DFT results

Task: estimate the PBEsol result for a (111) thin film of cerium trialuminide (CeAl<sub>3</sub>) (about 10 Å thick).
Answer: work function 3.47 eV

Q: What does r2SCAN give for HfNbGe2O8 (P422, No. 89)?
A: The density of states N(E) averaged over approximately E<sub>F</sub> ± 0.4 eV is 0.186 states/eV per atom.

Q: What does PBE give for a substitutional Zn impurity at the Al site (site 1 of 2) in Al<sub>2</sub>GaN<sub>4</sub>Sc (P3m1) (1 in 8) (remark: doubtful: it includes the strain energy of another functional's geometry)?
A: The energy of substitution is 4.00 eV.

Experimentally, TiO2 (anatase, I41/amd) has a band gap of 3.2 eV.
Task: estimate the PBEsol+U result for TiO2 (Pnma).
Answer: calculated energy gap 3.54 eV

Task: estimate the WC result for Pt<sub>3</sub>S<sub>6</sub>Zn (Cmmm).
Answer: density of states N(E) averaged over approximately E<sub>F</sub> ± 0.4 eV 0.164 states/eV per atom

Q: What does LDA give for a (100)-oriented surface of As<sub>2</sub>Co<sub>2</sub>Th (P4/nmm) (8.3 Å film) (remark: doubtful: it includes the strain energy of another functional's geometry)?
A: The γ<sub>surf</sub> is 1.55 J m-2.

Task: estimate the PBEsol result for a (010)-oriented surface of Cl<sub>5</sub>K<sub>3</sub>Na<sub>2</sub> (Immm) (6.1 Å film).
Answer: mean nearest-neighbour (NN) spacing 2.906 Å, separation of the film's two opposite outermost atomic planes 3.616 Å and shortest interatomic distance d<sub>min</sub> 2.765 Å

Q: What does SCAN give for a (11-20)-oriented surface of AsBeNa (P6<sub>3</sub>/mmc) (5.7 Å film)?
A: The conduction band minimum below the vacuum level is 3.07 eV.

Q: What does revPBE give for a neutral Ba vacancy defect (site 1 of 3) in Ba<sub>3</sub>O<sub>7</sub>SnZr (I4mm) (24-atom cell)?
A: The net spin magnetisation per cell is 2 μ_B and the largest on-site spin moment is 0.167 μ_B.

Task: estimate the PBE result for a (0001)-oriented surface of Li<sub>5</sub>Sn<sub>2</sub> (R-3m) (13.2 Å film).
Answer: density of states N(E) averaged over approximately E<sub>F</sub> ± 0.2 eV 0.478 states/eV per atom

Task: estimate the r2SCAN result for a (110)-oriented surface of CuNiZn<sub>2</sub> (Pmmm) (6.3 Å film).
Answer: work function 4.83 eV

Task: estimate the revTPSS result for GaInSSe (P3m1) (remark: doubtful: it includes the strain energy of another functional's geometry).
Answer: E<sub>mix</sub> (ref. In<sub>2</sub>SeS and Ga<sub>2</sub>SeS, both P-6m2) 30.11 meV/atom

Q: What does PBE+D3(BJ) give for a (001)-oriented surface of KO<sub>2</sub>Sb (C2/c) (6.9 Å film)?
A: The calculated minimum direct band gap is 1.946 eV.

Task: estimate the HSE06 result for a neutral In-on-Sc antisite defect (site 2 of 3) in InN<sub>6</sub>Sc<sub>5</sub> (P2/m) (24-atom cell).
Answer: calculated width of the largest electronic gap close to E<sub>F</sub> 1.803 eV and calculated electronic gap between occupied and empty levels 1.803 eV

Q: What does r2SCAN give for a (001)-oriented surface of tin disulfide (SnS<sub>2</sub>) (Fd-3m) (10.5 Å film)?
A: The mean nearest-neighbour (NN) spacing is 2.525 Å, the separation of the film's two opposite outermost atomic planes is 8.311 Å and the shortest interatomic distance d<sub>min</sub> is 2.466 Å.

Task: estimate the HSE06@PBE result for O<sub>4</sub>SiSn (Cmmm).
Answer: calculated minimum direct band gap 3.726 eV